Computed values

Within r2SCAN, MnRh₆SiAs₃ (space group P-6m2) is found to have a net magnetic moment μ of 0.4 μB per atom.
Within r2SCAN+U, Fe₂AlO₂(BO₃) (space group Pbam) is found to have a net magnetic moment μ of 0.4 μB per atom.
AgCd₂(BO₃)₂ (space group P-1) was studied in r2SCAN, where its net magnetic moment μ equals 0.0 μB per atom.
Rb₂InTiCl₆ (space group P2₁/c) was studied in r2SCAN+U+rVV10, where its net magnetic moment μ equals 0.1 μB per atom.
Within r2SCAN+U, Cu₆CoO₈ (space group Fm-3m) is found to have a net magnetic moment μ of 0.0 μB per atom.
Within r2SCAN+U, Cs₃UF₆ (space group C2/m) is found to have a net magnetic moment μ of 0.3 μB per atom.
Within r2SCAN, BaMn₂Sn₂ (space group I4/mmm) is found to have a net magnetic moment μ of 0.0 μB per atom.
Ba₆AgSe₂I₃ (space group C2/m) was studied in r2SCAN+rVV10, where its net magnetic moment μ equals 0.0 μB per atom.
Within r2SCAN, CuCo2Cr6Se12 (space group C2/m) is found to have a net magnetic moment μ of 0.0 μB per atom.
CrP₂O₇ (space group C2/c) was studied in r2SCAN+U, where its net magnetic moment μ equals 0.2 μB per atom.
VPd₉Sb₂ (space group P4/mmm) was studied in r2SCAN, where its net magnetic moment μ equals 0.0 μB per atom.
Cu₂MnSnTe₄ (space group I-42m) was studied in r2SCAN+rVV10, where its net magnetic moment μ equals 0.0 μB per atom.
AgZnCr₄Se₈ (space group F-43m) was studied in r2SCAN, where its net magnetic moment μ equals 0.8 μB per atom.
TlGdSe₂ (space group R-3m) was studied in r2SCAN+rVV10, where its net magnetic moment μ equals 0.0 μB per atom.
Within r2SCAN+U, Li₅Cr₂V₃O₁₀ (space group P-1) is found to have a net magnetic moment μ of 0.0 μB per atom.
Within r2SCAN+U, K₂LiMnO₄ (space group C2/m) is found to have a net magnetic moment μ of 0.2 μB per atom.
cubic BaFeO3 (space group Pm-3m) was studied in r2SCAN+U, where its net magnetic moment μ equals 0.8 μB per atom. Measurements on BaFeO3 (Pm-3m) find a saturation moment per atom of 0.7 μB (cubic perovskite, powder, in a saturating field, magnetisation).
Within r2SCAN, Zr₃Co₇Ni₂ (space group R-3m) is found to have a net magnetic moment μ of 0.7 μB per atom.
Within r2SCAN, HfFeIrSn (space group F-43m) is found to have a net magnetic moment μ of 0.0 μB per atom.
Rb₂CeCu₃Te₅ (space group C2/m) was studied in r2SCAN+rVV10, where its net magnetic moment μ equals 0.1 μB per atom.
Within r2SCAN+rVV10, Ba₇PS₅ (space group Cmcm) is found to have a net magnetic moment μ of 0.1 μB per atom.
MnTiNbSe₄ (space group P1) was studied in r2SCAN, where its net magnetic moment μ equals 0.0 μB per atom.
Within r2SCAN+U, BiCu₂O₄ (space group Fddd) is found to have a net magnetic moment μ of 0.0 μB per atom.
Within r2SCAN, CaCo₆P₄ (space group P-6m2) is found to have a net magnetic moment μ of 0.0 μB per atom.
Within r2SCAN, YFe₅Al₇ (space group Imm2) is found to have a net magnetic moment μ of 0.8 μB per atom. Measurements on YFe5Al7 (I4/mmm) find a saturation moment per atom of 0.446 μB (iron magnetization per formula unit).
Within r2SCAN, Rb3BaPu2O9 (space group Cm) is found to have a net magnetic moment μ of 0.0 μB per atom.
Within r2SCAN, SrCe2Se2F4 (space group I4/mmm) is found to have a net magnetic moment μ of 0.0 μB per atom.
Within r2SCAN, Y2Co2In (space group Cmmm) is found to have a net magnetic moment μ of 0.0 μB per atom.
Within r2SCAN, Ti₂CoIr₂CuIn₂ (space group P-4m2) is found to have a net magnetic moment μ of 0.0 μB per atom.
Within r2SCAN, TiMnFeGe (space group F-43m) is found to have a net magnetic moment μ of 1.2 μB per atom.
Within r2SCAN+U, GdMnGe2O7 (space group Cmme) is found to have a net magnetic moment μ of 0.0 μB per atom.
Zr2Mn7 (space group Cm) was studied in r2SCAN, where its net magnetic moment μ equals 0.6 μB per atom.